Computed values

With HSE06, we obtain for V2O5 in Pnma a calculated least direct gap of 3.39 eV, a density of 2.82 g/cm³ and an energy above competing phases of 9 meV/atom. As measured, V2O5 (Pmmn) has a smallest direct gap of 2.3 eV (powder, diffuse reflectance) and a density of 3.4 g/cm³ (given as relative density).
With HSE06, we obtain for dialuminum tritelluride in P61 a calculated least direct gap of 2.24 eV. As measured, Al2Te3 (hexagonal, P63mc) has a band gap of 2.3 eV.
Calculations on Sc2S3 in C2/m with HSE06 yield a calculated least direct gap of 2.66 eV. Experimentally, Sc2S3 (Fddd) has a band gap of 2.8 eV.
Calculations on rhombohedral praseodymium orthoaluminate with HSE06 (remark: 4f levels left out) yield a calculated least direct gap of 5.51 eV.